rev-vdW-DF2 run on cadmium zinc selenide CdZnSe2 in R3m, neutral Cd self-interstitial (Cd_i), 28-atom cell, from the pure elements (remark: doubtful: it includes the strain energy of another functional's geometry) finished: E_form = 2.2 eV
r2SCAN+D3(BJ) run on chalcopyrite cadmium tin phosphide in I-42d finished: electron band mass = 0.08 m₀ [lab value: electron mass 0.035 m_e (density-of-states)]
DFT-PBEsol run on copper indium diselenide (CuInSe2) in P3m1 (remark: doubtful) finished: elastic tensor component C44 = 12.75 GPa, Hill-averaged Poisson ratio = 0.372, longitudinal acoustic velocity (polycrystalline average) = 3.799 km s⁻¹, polycrystalline shear wave velocity = 1.716 km s⁻¹, elastic Debye temperature θD = 199.9 K [lab value: CuInSe2 (I-42d): Poisson's ratio 0.35 (polycrystal, 295 K, from pulse-echo speeds of sound), transverse speed of sound 1.982 km/s (polycrystal, 295 K, ultrasonic pulse-echo); CuInSe2 (chalcopyrite, I-42d): Debye temperature 218 K; CuInSe2 (diamond-like, I-42d): longitudinal speed of sound 3.77 km/s (literature experiment)]
PBE+D3(BJ) run on tantalum molybdenum selenide TaMoSe4 in Cm, free-standing 2D crystal, 2 layers finished: vacuum work function = 5.4 eV
PBE+D3(BJ) run on In3GaTe2SeS, free-standing 2D crystal finished: VBM depth below vacuum = 5.7 eV
DFT (LDA) run on NiAl7 in C2/m, neutral C interstitial, 32-atom cell, from the pure elements (remark: doubtful: it includes the strain energy of another functional's geometry) finished: E_form = 1.4 eV
DFT (r2SCAN) run on orthorhombic lanthanum dititanate in Cmc2_1, vanadium on the Ti site (site 2 of 2), 1 in 8 finished: cell length a = 3.907 angstrom, b = 25.61 angstrom, unit-cell edge length c = 5.565 angstrom, average distance from the dopant site to its 5 nearest neighbors = 1.909 angstrom, lattice volume change on a per-atom basis = -0.240 %
PBE+D3(BJ) run on Mg3H2Cl4, (100) film, about 7 Å thick (on the ordered crystal's own axes), with F for the outermost Cl finished: VBM depth below vacuum = 6.7 eV
DFT-PBEsol run on ZrN, (10-10) film, about 8 Å thick, with C for the outermost N finished: vacuum work function = 4.6 eV
DFT-PBE run on orthorhombic potassium thioantimonate finished: cell length a = 10.88 angstrom, b = 11.53 angstrom, unit-cell edge length c = 7.809 angstrom, ρ = 2.492 g cm⁻³, ⟨dNN⟩ = 2.685 angstrom, average distance between Sb and its 4 nearest neighbours = 2.368 angstrom [lab value: a = 10.731, b = 11.279, c = 7.709 Å (powder, 295 K, synchrotron X-ray diffraction, on the paper's own axes)]
PBEsol+D3(BJ) run on La8O4SeS7 in P1 (remark: doubtful: it includes the strain energy of another functional's geometry) finished: formation enthalpy = -2.8 eV atom⁻¹
PET-OMat-S (machine-learned potential) run on Ni2Ag3 in C2/m finished: bulk modulus B0 = 117 GPa
PBE0@PBE run on Bi3SbSn4O14 in R-3m finished: calculated band-gap energy = 4.0 eV
DFT-PBEsol run on Mo3CrN4 in P-3m1, Co substituting for Cr, 1 in 4 finished: energy of substitution = 1.3 eV
DFT-PBEsol run on beryllium cadmium zinc selenide Be2CdZnSe4 in Cm finished: electron band mass = 0.16 m₀
DFT (LDA) run on ruthenium dioxide (RuO2) in P4_2/mnm, neutral interstitial C (C_i), 24-atom cell, O-rich (remark: doubtful: it includes the strain energy of another functional's geometry) finished: E_form = 3.3 eV
DFT-PBEsol run on Cu3TaTeSe3 in R3m finished: reciprocal of the direction-averaged inverse hole effective mass = 0.487 m₀, isotropic shear modulus μ (Hill approximation) = 24.75 GPa, VRH Young's modulus = 61.26 GPa, highest Γ-point phonon frequency of the simulation cell = 276.7 cm⁻¹, ΔE_mix vs. P-43m Cu3TaTe4 and P-43m Cu3TaSe4 = -0.585 meV per atom
r2SCAN+SOC run on SnGe4CSi14 in P1 (remark: doubtful: it includes the strain energy of another functional's geometry) finished: ΔE_mix vs. P1 Ge2CSi7 and P1 SnGe2Si7 = 6.217 meV per atom
EAM (force field) run on Ni2CuAl3 intermetallic in Cmmm finished: softest optical mode frequency at q = 0 (negative if unstable) = -47.60 cm⁻¹
DFT-PBEsol run on vanadium niobium carbide V2NbC3 in P-3m1, W on the vanadium site (W_V), 12.5% W finished: average DOS within approximately ±0.4 eV of the Fermi level = 0.493 states/eV per atom
DFT-PBEsol run on silver copper chloride AgCu2Cl3 in I-4m2, (100) surface, 7.5 Å film finished: electron affinity (EA) = 4.3 eV
DFT-PBE run on Si5C2Ge3 in Cm finished: cell length a = 6.260 angstrom, b = 3.616 angstrom, unit-cell edge length c = 15.26 angstrom
DFT-PBE run on In3PAsSb in Imm2, (100) surface, 6.6 Å film finished: surface formation energy = 0.5 J/m²
DFT (LDA) run on indium gallium antimonide InGaSb2 in Cm finished: calculated band-gap energy = 0.0 eV [lab value: Ga0.5In0.5Sb (alloy, F-43m): band gap 0.34 eV]
DFT-PBEsol run on tin germanide SnGe3 in R3m, (11-20) surface, 4.2 Å film, hydrogen-capped finished: electron affinity (EA) = 3.4 eV
DFT-PBEsol run on SnGeO4 in Cmmm, neutral Ge-on-Sn antisite, 24-atom cell, from the pure elements finished: E_form = 0.1 eV
DFT (r2SCAN) run on Si3Ge3N8 in Pm finished: mean electronic dielectric constant ε∞ = 4.382
DFT (LDA) run on hexagonal niobium diboride, Ti on the Nb site (Ti_Nb), under +1.2% of biaxial strain in the (0001) plane, 1 in 8 (remark: doubtful: it includes the strain energy of another functional's geometry) finished: energy of substitution = -1.1 eV
MACE-MPA-0+D3(BJ) (machine-learned potential) run on ZnTe in F-43m, (110) surface, 17.5 Å film finished: surface formation energy = 0.4 J/m² [lab value: surface energy 0.56 J/m² ((110) face, fracture energy, fracture experiments)]
DFT-PBE run on potassium iron arsenide KFe2As2 in I4/mmm finished: average DOS within approximately ±0.2 eV of the Fermi level = 0.817 states/eV per atom, spin polarisation near the Fermi level = -67.15 %, highest spin moment of any atom = 0.887 Bohr magnetons
DFT (r2SCAN) run on In3P2As in P3m1 finished: formation enthalpy = -0.4 eV atom⁻¹
DFT-PBEsol run on InGaAl2O6 in R3, neutral Al-on-In antisite, 40-atom cell finished: calculated widest DOS gap near the Fermi level EF = 3.196 eV, calculated E_gap (HOMO-LUMO) = 3.196 eV